DFT results

| Formula | Symmetry | Case | Functional | Remark | Result | observed |
|---|---|---|---|---|---|---|
| RhPtSiAs | Pmn2₁ | - | r2SCAN | - | shear modulus 63 GPa; Young's modulus 169 GPa | - |
| Ba₄P₂S | I-42d | (100) surface | r2SCAN | may be polar | surface energy 0.70 J/m2 | - |
| VNi12CuZn2 | P4/mmm | - | r2SCAN | - | formation energy -0.11 eV/atom | - |
| 2H-SiC | - | - | HSE06 | - | calculated band gap 3.16 eV | band gap = 3.3 eV (2H, indirect) |
| CsAg | P2₁3 | - | r2SCAN | - | volume 45.6 Å³/atom | - |
| Al2WO6 | Pbcn | - | r²SCAN+U | - | bulk modulus 239 GPa | - |
| SmRu2Ge2 | I4/mmm | - | r2SCAN | - | volume 18.0 Å³/atom | volume = 17.88 Å³/atom (diffraction) |
| GaHfSe₃ | R-3 | - | r²SCAN+rVV10 | - | shear modulus 20 GPa; Young's modulus 52 GPa | - |
| Sr₁₀(O₂)(PO₄)₆ | P-3 | - | r2SCAN | - | hole self-trapping energy 1.59 eV; depth of the self-trapped hole's level 3.11 eV | - |
| Co3NiSi8 | I4/mmm | - | r2SCAN | - | shear modulus 85 GPa; Young's modulus 223 GPa | - |
| TaPt₂ | Pnma | (103) surface | r2SCAN | - | surface energy 2.30 J/m2 | - |
| Ga2SeS2 | Cmc21 | - | r²SCAN+rVV10 | - | net magnetic moment 0.00 μB/atom | - |
| BiCu₂BS₄ | I-4 | (103) surface | r2SCAN | - | surface energy 0.17 J/m2 | - |
| ZnBeS₂ | P4₁2₁2 | - | HISS | - | calculated band gap by HISS 5.09 eV; calculated excess of the least direct gap over the band gap by HISS 0.01 eV | - |
| ZnInS₂Cl | P-4 | - | HSE06 | - | calculated band gap 2.77 eV | - |
| Ca₂AlTaO₆ | P2₁/c | (001) surface, against: SiC | r2SCAN | from the mean of two faces 1.8 eV apart; about 2.0 eV more on a face of like energy | semilocal ionisation energy 5.77 eV; semilocal electron affinity 1.01 eV | - |
| MgB₂C₂ | Pbcn | - | PBEsol | - | density 2.46 g/cm³; energy above competing phases 21 meV/atom | - |
| FrCsS | P4/nmm | (101) surface | r²SCAN+rVV10 | - | semilocal ionisation energy 2.75 eV; semilocal electron affinity 0.85 eV | - |
| CaAlSiO4F | C2/c | - | HSE06 | - | calculated band gap 7.28 eV | - |
| PbSnTe₂ | Pmc2₁ | - | r²SCAN+rVV10 | - | shear modulus 15 GPa; Young's modulus 38 GPa | - |
| HgMoO4 | C2/c | (100) surface, on: cation | r²SCAN+U | - | adsorption energy of H2O on a metal or metalloid ion -0.65 eV | - |
| Ag₂ZnCl₄ | Fd-3m | - | r2SCAN | - | density 4.37 g/cm³; energy above competing phases 10 meV/atom; cohesive energy 2.70 eV/atom | - |
| NaB₁₃C₂ | Imma | - | HSE06 | - | calculated band gap 3.38 eV | - |
| Cs2O | P-3m1 | - | HSE06 | - | calculated least direct gap 2.69 eV; calculated band gap with spin-orbit coupling 2.09 eV | Cs2O (R-3m): smallest direct gap = 2.2 eV (powder, 4.2 K, optical absorption), band gap = 2.0 eV |
| Li₆Nb₅WOF₃₅ | P1 | - | G0W0 with spin-orbit coupling | - | calculated band gap 7.65 eV | - |
| Na₂ZnSe₂ | Ibam | (010) surface | r²SCAN+rVV10 | - | ionization energy 4.96 eV | - |
| Gd10Lu3Sc3O24 | R-3 | site: Gd1 | PBEsol ΔSCF, scaled to measurement | - | estimated energy of Ce³⁺'s lowest 4f-5d absorption 2.08 eV | - |
| Zr4SiN2 | Cmcm | - | r2SCAN | - | bulk modulus 185 GPa | - |
| Ti₂₃Te₁₀ | C2/m | - | PBEsol | - | formation energy -0.48 eV/atom | - |
| MgGa₂GeP₄ | Pc | - | r2SCAN | - | volume 21.2 Å³/atom | - |
| KScZr₂O₂N₂ | R3m | - | r2SCAN | - | volume 12.9 Å³/atom | - |
| Mg35Ir | P-6m2 | dilute Ir solute | r2SCAN | - | heat of solution of the dopant -0.77 eV; heat of solution of the dopant at saturation 0.89 eV; change of volume by one atom of the dopant -29.8 Å³ | - |